Simulation summary

With optPBE-vdW, we obtain for AlNiPt2 (P4/mmm) a mean atomic volume of 14.0 Å^3/atom.
With HISS+SOC, we obtain for Al4Ni5Hf (P4/mmm) a mean atomic volume of 12.4 Å^3/atom.
Calculations on MoCs2O2S2 (C2/c) with vdW-DF yield a mean atomic volume of 29.7 Å^3/atom.
Calculations on Bi6Ag3PtNi2 (R-3) (-1% biaxial strain in the (0001) plane) with r2SCAN meta-GGA yield a mean atomic volume of 23.1 Å^3/atom.
Calculations on SnSrRb2Te4 (I-42m) with r2SCAN meta-GGA yield a mean atomic volume of 39.8 Å^3/atom.
With DFT-LDA, we obtain for Z phase (CrNbN) (-2% uniaxial strain along [001]) a mean atomic volume of 10.6 Å^3/atom. In experiments on unstrained CrNbN (P4/nmm), the volume is 11.36 Å³/atom (diffraction).
With WC, we obtain for RuBa2H6 (Fm-3m) a mean atomic volume of 14.0 Å^3/atom.
Calculations on Rh3P2 (P-4m2) with r²SCAN+SOC yield a mean atomic volume of 13.9 Å^3/atom.
Calculations on CuSiAsSe (R3m) with GGA-PBEsol yield a mean atomic volume of 20.4 Å^3/atom.
With r2SCAN meta-GGA, we obtain for K3Rb3TeS2Se3 (R3) (-0.75% uniaxial strain along [1-100]) a mean atomic volume of 37.1 Å^3/atom.
With PET-OMat-S (machine-learned potential), we obtain for ordered Na0.5Li0.5AgSrS2 (Cm) a mean atomic volume of 22.7 Å^3/atom.
Calculations on dititanium oxide (P4_2/mnm) with SevenNet-l3i5 (machine-learned potential) yield a mean atomic volume of 12.3 Å^3/atom.